Calculated properties

When In4GaN5 in R-3m is calculated with BLYP, the theoretical bandgap is 0.22 eV. In experiments on Ga0.2In0.8N (alloy, P63mc), the band gap is 0.98 eV (film, 10 K, photoluminescence).
When NaLi2LaP2 in P-3m1 is calculated with PET-OMAD-S (machine-learned potential), the c44 is 43.18 GPa, the Poisson's ratio νH in the Hill approximation is 0.191, the polycrystalline longitudinal sound velocity is 5.355 km s⁻¹, the transverse sound velocity vt of the polycrystalline aggregate is 3.309 km s⁻¹ and the Debye temperature from elastic wave velocities is 409.1 K.
When GeH2ClI in Pna21 is calculated with PET-MAD-S 1.6+D3(BJ) (machine-learned potential), the volume is 24.2 Å³ per atom.
We ran DFT (r2SCAN) on L10 NbIr (-1% uniaxial strain parallel to [001]) and found that its DOS within ~0.2 eV of EF is 0.768 states/eV per atom, its Fermi velocity averaged over the Fermi surface is 6.401 10⁵ m/s and its uniaxial stress (tension positive) is -3.611 GPa.